MgBe4Au3 (space group R3), neutral Mg vacancy, 32-atom cell by GGA-PBE → mean outward displacement of first-shell atoms from the defect site -0.119 Å, maximum change in position of a host atom 0.361 Å
ZrHfSi2O8 (space group I-4m2), neutral antisite Hf on the Si sublattice (site 1 of 2), 36-atom supercell, elemental reference states by PET-OMat-S (machine-learned potential) → defect formation energy 0.91 eV
tetragonal HfO2, substitutional Ta on the Hf site, biaxial ε∥ = -2% on (001), doping level 1/8 by GGA-PBEsol (remark: doubtful) → maximum site-projected spin moment 0.368 μB
ZrGeO4 (space group I41/a), (001) surface, 10.5 Å film by GGA-PBE (remark: doubtful: it includes the strain energy of another functional's geometry) → E_surf 0.81 J/m^2
TiSe2, ultrathin sheet by GGA-PBEsol → electron work function 5.49 eV
AlGaInN3(11-20) slab (space group P3m1), 8.2 Å slab by LDA (remark: doubtful: it includes the strain energy of another functional's geometry) → E_surf 1.72 J/m^2
GaIn4Sb2As3 (space group Cm) by LDA → atomic volume 28.8 Å³/atom
Al3GaO6 (space group R3), substitutional Sn on the Ga site, 1/4 substitution by AM05 → net spin magnetic moment per cell 0.926 μB, maximum site-projected spin moment 0.338 μB
Ag2O (space group P42/nnm), neutral missing O atom, 24-atom simulation cell, +1.5% equibiaxial strain parallel to (001) by GGA-PBEsol → mean outward displacement of first-shell atoms from the defect site -0.356 Å, maximum change in position of a host atom 0.358 Å
Cd2SbPS6 (space group Cm) by PBE+D3(BJ) → average interlayer spacing 6.511 Å
Pt2Ni18Mg3B6 (space group Cm), pair in the far arrangement by GGA-PBEsol → shortest Pt···Pt pair distance d_min 4.079 Å
Ge5Si2C (space group P3m1), neutral antisite C on the Si sublattice (site 1 of 2), 32-atom supercell, elemental reference states by GGA-PBEsol → defect formation energy 1.60 eV
W2Mo (space group P-3m1), (10-10) surface, 3.8 Å film by LDA → electron work function 4.53 eV
Pd2Si (space group Pnma), neutral missing Pd atom (4-fold site), 24-atom host supercell, Pd-rich regime by PET-OMat-S (machine-learned potential) → defect formation energy 1.72 eV
ZrW2 (space group I41/amd), neutral W vacancy, under -2.4% of biaxial strain in the (001) plane, 24-atom cell by LAK → DOS within ~0.4 eV of EF 0.652 states/eV per atom
GaIn3Se3S (space group P3m1), substitutional Pb on the Ga site, 1/4 substitution by LDA (remark: doubtful: it includes the strain energy of another functional's geometry) → substitution energy 1.28 eV
SnGe3Hf2N8 (space group Pm) by GGA-PBE → atomic volume 14.8 Å³/atom
Zn2SSe (space group R3m) by HSE06@PBE → calculated widest DOS gap near the Fermi level EF 2.597 eV, calculated energy gap between occupied and unoccupied states 2.597 eV
Cd2AsCl(11-20) slab (space group P3m1), 8.9 Å slab by PBEsol+D3(BJ) → calculated Eg 0.69 eV
Fe8S4TeSe3, ultrathin sheet by GGA-PBEsol (remark: doubtful: the cell and its end members may not have kept one structure) → mixing energy relative to isostructural Fe2SSe and Fe2STe sheets -0.202 meV per atom
CrTiB4 (space group P6/mmm) by GGA-PBEsol → DOS within ~0.4 eV of EF 0.503 states/eV per atom, spin polarization P close to the Fermi level 33.01 %, maximum site-projected spin moment 1.014 μB
GaHf(11-20) slab (space group P-6m2), 6.2 Å slab by RPBE (remark: doubtful: it includes the strain energy of another functional's geometry) → E_surf 1.24 J/m^2
InScN2 (space group P3m1) by PET-OMat-S (machine-learned potential) → C44 48.79 GPa
In3ScO6 (space group R3), neutral missing In atom (site 1 of 3), 30-atom supercell, elemental reference states by LDA (remark: doubtful: it includes the strain energy of another functional's geometry) → defect formation energy 8.85 eV
face-centered cubic Ag by GGA-PBE → atomic volume 17.8 Å³/atom; vs experimental value: volume 16.87 Å³/atom (diffraction)
WSeS (space group C2/m), substitutional As on the S site (site 1 of 2), 1/8 substitution by RPBE → calculated widest DOS gap near the Fermi level EF 0.723 eV, calculated energy gap between occupied and unoccupied states 0.000 eV; vs experimental value: WSeS (P3m1): optical gap 1.9 eV (film, 1 layer, 0 K, photoluminescence)
Al2CS (space group Cm), neutral Al vacancy (3-fold site), under -1.6% of biaxial strain in the (11-20) plane (on the ordered crystal's own axes), 32-atom cell by GGA-PBEsol → mean outward displacement of first-shell atoms from the defect site 0.300 Å, maximum change in position of a host atom 0.306 Å
NiCo2Ti2Si4(11-20) slab (space group P3m1), 5.6 Å slab by GGA-PBEsol → average nearest-neighbour interatomic distance 2.296 Å, geometric slab thickness excluding atomic radii 4.399 Å, shortest nearest-neighbor distance 2.216 Å
phenacite-type Ge3N4(0001) slab, 4.7 Å slab by GGA-PBEsol (remark: doubtful: it includes the strain energy of another functional's geometry) → E_surf 2.16 J/m^2
Bi4CdCaO12 (space group Pm) by mBJ → me* 0.69 m0
LiCl (space group P63mc), (10-10) surface, 13.6 Å film by PBE+D3(BJ) → ionization potential (IP) 7.63 eV
InCuAuLi (space group F-43m) by GGA-PBEsol → formation enthalpy -0.29 eV atom⁻¹